[DFT (PBEsol)] cubic ordered Al0.75Ga0.25N (space group P-43m): volume = 10.7 Å³ per atom
[DFT-LDA] Ni8Ag2Cu2Sn3Sb (space group I4/mmm): volume = 13.2 Å³ per atom
[DFT (PBEsol)] Mg3As2 (space group Pn-3m): volume = 23.4 Å³ per atom [expt.: volume 22.70 Å³/atom (diffraction)]
[DFT (r2SCAN)] orthorhombic TaNb2Al9 (space group Immm): volume = 15.7 Å³ per atom
[DFT (PBEsol)] hexagonal AgMg2 (space group P63/mmc): volume = 20.1 Å³ per atom
[DFT (PBE)] rhombohedral ordered Cd0.5Hg0.5Se0.25Te0.75 (space group R3m): volume = 34.9 Å³ per atom
[DFT-LDA] rhombohedral In4Ga4As4BiSb3 (space group R3m): volume = 28.1 Å³ per atom
[DFT (PBEsol)] cubic ordered CdSe0.75S0.25 (space group P-43m): volume = 27.3 Å³ per atom
[MACE-MPA-0 (machine-learned potential)] ZnRh2O4 (space group Fd-3m): volume = 11.6 Å³ per atom [expt.: volume 11.12 Å³/atom (diffraction)]
[MACE-MPA-0 (machine-learned potential)] hexagonal LiMg7 (space group P-6m2): volume = 22.4 Å³ per atom
[rev-vdW-DF2] SnSb2Te4 (space group R-3m): volume = 32.6 Å³ per atom [expt.: volume 31.94 Å³/atom (diffraction)]
[PET-MAD-S 1.6 (machine-learned potential)] rhombohedral YSc2AlN4 (space group R3m): volume = 11.3 Å³ per atom
[SevenNet-0 (machine-learned potential)] B20 CoGe: volume = 12.6 Å³ per atom
[DFT-LDA] Pd3Zn (space group P63/mmc): volume = 13.8 Å³ per atom
[PET-OMat-S (machine-learned potential)] orthorhombic ordered Hf0.25Zr0.5Ti0.25O2 (space group Cmm2): volume = 12.4 Å³ per atom
[MACE-MPA-0+D3(BJ) (machine-learned potential)] spinel ZnSc2O4: volume = 12.0 Å³ per atom
[DFT (PBEsol)] tetragonal AgAuRe2O8 (space group I-4): volume = 13.5 Å³ per atom
[MACE-MPA-0 (machine-learned potential)] monoclinic Ti5Ni3Si8 (space group Pm): volume = 13.7 Å³ per atom
[rigid-ion Morse (force field)] monoclinic Ti2SiO6 (space group C2): volume = 16.6 Å³ per atom
[DFT (PBEsol)] orthorhombic ScNbSiGe (space group Pmc21): volume = 16.5 Å³ per atom
[GFN1-xTB (tight binding)] monoclinic HfSi2N4 (space group Pm): volume = 12.9 Å³ per atom
[vdW-DF-cx] orthorhombic TiSiO4 (space group Cmmm): volume = 9.2 Å³ per atom
[PET-MAD-S 1.6 (machine-learned potential)] monoclinic CdPbSnS3 (space group Pm): volume = 24.9 Å³ per atom
[DFT (PBE)] monoclinic PtLiAgH2 (space group C2/c): volume = 11.3 Å³ per atom
[DFT (PBEsol)] La2Co3 (space group Cmce): volume = 18.1 Å³ per atom [expt.: volume 19.59 Å³/atom (diffraction)]
[PET-MAD-S 1.6 (machine-learned potential)] orthorhombic KCuS2 (space group Cmcm): volume = 29.2 Å³ per atom
[PET-MAD-S 1.6 (machine-learned potential)] orthorhombic Ta2TiGe2Si4 (space group C222): volume = 14.7 Å³ per atom
[DFT (PBEsol)] CdZnGa4O8 (space group F-43m): volume = 10.9 Å³ per atom
[DFT (PBE)] TiSnO4 (space group I-4m2): volume = 13.0 Å³ per atom
[SevenNet-0 (machine-learned potential)] rhombohedral Sn2CGe (space group R3m) (remark: doubtful: it relaxed to a cell whose proportions differ from the given one's by over 8%): volume = 21.6 Å³ per atom
[PET-MAD-S 1.6 (machine-learned potential)] ZnTe: volume = 28.5 Å³ per atom [expt.: volume 28.22 Å³/atom (diffraction)]
[PET-MAD-S 1.6 (machine-learned potential)] YLuSe2F2 (space group R-3m): volume = 20.5 Å³ per atom